Computed values

Task: estimate the r2SCAN-L result for BaSnF6 [R-3m] (+2% uniaxial strain along [11-20]).
Answer: calculated minimum direct band gap 5.347 eV

Task: estimate the LDA result for ordered ZnMnS1.5Te0.5 [Pm, No. 6].
Answer: net spin moment 0.0 μ_B/atom

Task: estimate the r²SCAN result for TiNbMo4 [P-3m1, No. 164] (remark: without LO-TO splitting).
Answer: ω_max(Γ) 304 1/cm

Q: What does HISS give for MnCo2Ni2 [C2/m, No. 12] (remark: doubtful)?
A: The mean atomic volume is 13 Å³ per atom.

Q: What does r2SCAN+SOC give for MgTiZnPt [F-43m]?
A: The electronic DOS in a window of about ±0.2 eV centered on the Fermi energy is 0.444 states/eV per atom and the ⟨v_F⟩ is 2.843 10⁵ m/s.

In experiments on Sc2S3 (Fddd), the band gap is 2.8 eV.
Q: What does DD-r2SCANH give for Sc2S3 [P-3m1, No. 164]?
A: The calculated energy band gap is 2.8 eV.

Task: estimate the r²SCAN result for MgLa2TiO6 [R-3, No. 148].
Answer: calculated energy band gap 3.7 eV

Q: What does PBEsol+DMFT give for Mn2AlGe [I4mm, No. 107]?
A: The largest persistent d-electron local moment in the paramagnet is 0.414 μB, the highest instantaneous on-site magnetic moment of the d electrons is 2.003 μB and the effective mass enhancement is 1.545.

Task: estimate the LDA result for ScPd2Mg2 [P-3m1, No. 164].
Answer: formation energy per atom -0.6 eV atom⁻¹

Task: estimate the HISS result for ordered Sn0.2Si0.8 [I-4m2, No. 119] (lattice parameters set to GeSi4 values).
Answer: calculated energy band gap 0.7 eV

Task: estimate the HSE06 result for La3Bi2S [Immm, No. 71].
Answer: calculated energy band gap 0.0 eV

Q: What does r²SCAN give for Ni2Ge [P63/mmc] (-0.5% biaxial strain in the (11-20) plane) (remark: without LO-TO splitting)?
A: The ω_max(Γ) is 299 1/cm.

Task: estimate the HSEsol result for In2Se [P-3m1, No. 164].
Answer: calculated energy band gap 0.0 eV

Q: What does PBEsol+U give for NiZrO3 [R-3, No. 148]?
A: The maximum local spin moment is 1.804 μB.

Task: estimate the r2SCAN+rVV10 result for orthorhombic CuTe (+4.5% (001) biaxial strain, out-of-plane dimension fixed).
Answer: ⟨v_F⟩ 6.413 10⁵ m/s, E_strained − E_unstrained 25.02 meV/atom and mean in-plane stress (negative in compression) 3.450 GPa

Task: estimate the r²SCAN result for InAu2Sb [R-3m, No. 166].
Answer: cell length a 4.183 Å, c-axis lattice parameter 18.11 Å, ρ_calc 11.45 g cm⁻³, avg. NN distance r_NN 2.846 Å, shortest Sb–neighbor distance in the first coordination shell 2.851 Å and longest Sb bond length in the first coordination shell 2.851 Å

Q: What does HSE06 give for Mg2ZrIn [P4/mmm, No. 123]?
A: The mean atomic volume is 21 Å³ per atom.

Task: estimate the LDA result for IrO3 [P6_322, No. 182].
Answer: calculated energy band gap 0.0 eV

Task: estimate the GW (G₀W₀@r2SCAN) result for CuAgGa2S2Se2 [P1, No. 1] (lattice parameters set to CuAgIn2S2Se2 values).
Answer: calculated minimum direct band gap 0.747 eV

Task: estimate the rMS-RPBEl result for CaLi4P2 [R-3m].
Answer: calculated energy band gap 1.4 eV

Measurements on CoSi2 (Fm-3m) find a volume of 12.87 Å³/atom (diffraction).
Task: estimate the WC result for CoSi2 [P4/mmm].
Answer: mean atomic volume 12 Å³ per atom

Task: estimate the HSE06 result for CaGe3S4 [Pm, No. 6] (under biaxial strain of +2.4% in the (010) plane).
Answer: calculated minimum direct band gap 1.179 eV

Q: What does PBEsol give for MoN [P6_3/mmc, No. 194] (uniaxial strain ∥ [0001]: +1.5%)?
A: The phonon-limited basal-plane resistivity at 300 K is 11.97 μΩ-cm, the ρ_ph(300 K) along c is 44.89 μΩ-cm, the total EPC strength λ is 0.664 and the conduction-electron mean free path at 300 K is 5.063 nm.

Task: estimate the HSE06 result for ordered AgCuAl2.5In1.5 [Fmm2, No. 42].
Answer: calculated energy band gap 0.0 eV